Ca<sub>3</sub>MgSnTe<sub>5</sub> (P6<sub>3</sub>mc) / r2SCAN+rVV10 / V/N: 30.9 Å^3/atom
N<sub>2</sub>PoZr<sub>2</sub> (P4<sub>2</sub>/nmc) / r²SCAN / V/N: 20.3 Å^3/atom
Mg<sub>34</sub>SiTe<sub>36</sub> (P-4m2) / r2SCAN+rVV10 / V/N: 33.4 Å^3/atom
CaFe<sub>3</sub>O<sub>13</sub>P<sub>3</sub> (P2<sub>1</sub>/m) / r2SCAN+U / V/N: 12.0 Å^3/atom; vs expt.: volume = 11.91 Å³/atom (293 K, diffraction)
Co<sub>3</sub>Mn<sub>2</sub>Si<sub>8</sub> (P4/mmm) / r²SCAN / V/N: 11.8 Å^3/atom
Co<sub>6</sub>H<sub>5</sub>O<sub>12</sub> (P2<sub>1</sub>/m) / r²SCAN / V/N: 7.4 Å^3/atom
O<sub>12</sub>Si<sub>5</sub>Zn<sub>2</sub> (C2) / r2SCAN+rVV10 / V/N: 13.4 Å^3/atom
Ba<sub>2</sub>IP (R-3m) / HSE / V/N: 40.7 Å^3/atom